Calculated properties

SiP (P63/mmc) | diffusion Monte Carlo on cohesion (with LDA's fixed nodes, against r2SCAN) | diffusion Monte Carlo correction to the cohesive energy -0.02 eV/atom
n = 2 Ruddlesden-Popper Na2LaTa2O7 | r²SCAN | B_0 117 GPa
Fe13Ge2 (C2/m), (20-1) surface | r²SCAN | surface energy γ 2.32 J m-2
ScV2O6 (scandium vanadium oxide) (Cm) | r2SCAN+U (remark: the magnetic order is undecided) | net magnetization 0.11 μB per atom
gamma-Sr2GeSe4 | HSE06 | computed minimum vertical gap between the valence and conduction bands 2.75 eV; vs experimental value: band gap 2.0 eV (optical)
CdAsP (I212121) | HSEsol | heat of formation -0.12 eV/atom
ZnRh2O4 (Fd-3m) | HSE06 | computed electronic band gap 2.92 eV; vs experimental value: band gap 2.1 eV (normal spinel, approximate; ligand-field gap)
Zr5Bi (Cmmm) | r²SCAN | net magnetization 0.06 μB per atom
Y2GaSn intermetallic (P21/m) | r²SCAN (remark: the crystal is unstable) | energy released on H2 uptake 1.78 eV per molecule
Mg2ScSbO6 (R3) | HSE06 | net magnetization 0.00 μB per atom
HfHg intermetallic (P4/nmm) | r2SCAN+rVV10 | density 14.96 g/cm^3 | decomposition energy ΔE_d (compound minus competing phases) 28 meV per atom | cohesive energy E_c 3.85 eV/atom | DOS at E_F 0.67 per eV per atom
Ga4V2O9 (gallium vanadium oxide) (C2/m) | r2SCAN+U | density 5.40 g/cm^3 | decomposition energy ΔE_d (compound minus competing phases) 5 meV per atom
ScNi2Si2 (scandium nickel silicide) (I4/mmm) | PBEsol+DMFT at 600 K with a fixed double counting, paramagnetic | DMFT bandgap E_g in the PM phase 0.0 eV | DMFT quasiparticle mass enhancement m*/m_b 1.16 | DMFT-calculated electronic heat capacity coefficient per f.u. 9.0 mJ/(mol K²) | largest instantaneous local magnetic moment along one axis from DMFT 0.97 Bohr magnetons | largest long-lived local moment along one axis in paramagnetic DMFT 0.10 Bohr magnetons
monoclinic Gd2MoO6 | r²SCAN (remark: the magnetic order is undecided) | largest atomic magnetic moment 6.85 Bohr magnetons | saturation magnetic polarisation J_s 0.00 T | E(lowest non-FM order) − E(FM) -2 meV per magnetic atom
Li9NS3 (Pm-3m) | r²SCAN | modulus of rigidity 43 GPa | E 100 GPa
antiperovskite Cr3GaN (Pm-3m), double counting: following, bands: pbesol, kelvin: 600 | PBEsol+DMFT at 600 K, paramagnetic | DMFT bandgap E_g in the PM phase 0.0 eV | DMFT quasiparticle mass enhancement m*/m_b 1.62 | DMFT-calculated electronic heat capacity coefficient per f.u. 19.5 mJ/(mol K²) | largest long-lived local moment along one axis in paramagnetic DMFT 0.60 Bohr magnetons | largest instantaneous local magnetic moment along one axis from DMFT 2.083 Bohr magnetons
SrLa2Y2O7 (strontium lanthanum yttrium oxide) (Cmcm) | HSE06 | computed minimum vertical gap between the valence and conduction bands 5.32 eV | density 5.68 g/cm^3
D023 MnPd3(116) slab | r²SCAN | surface energy γ 1.66 J m-2
La3Ni2Ge2 (Pbcm) | PBEsol | modulus of rigidity 30 GPa | E 81 GPa
Hf2TcZn intermetallic (Fm-3m), (331)-oriented surface | r²SCAN | surface energy γ 2.14 J m-2
hexagonal tricobalt nitride | r²SCAN | net magnetization 0.00 μB per atom
Mg2ZnTe3 (magnesium zinc telluride) (Cmc21) | r2SCAN+rVV10 | density 4.35 g/cm^3 | decomposition energy ΔE_d (compound minus competing phases) 13 meV per atom | cohesive energy E_c 2.97 eV/atom
Zr2MnFe3 intermetallic (P63/mmc), (21-30)-oriented surface | r²SCAN | surface energy γ 2.37 J m-2
CoBe3 intermetallic (I4/mmm) | r²SCAN | B_0 163 GPa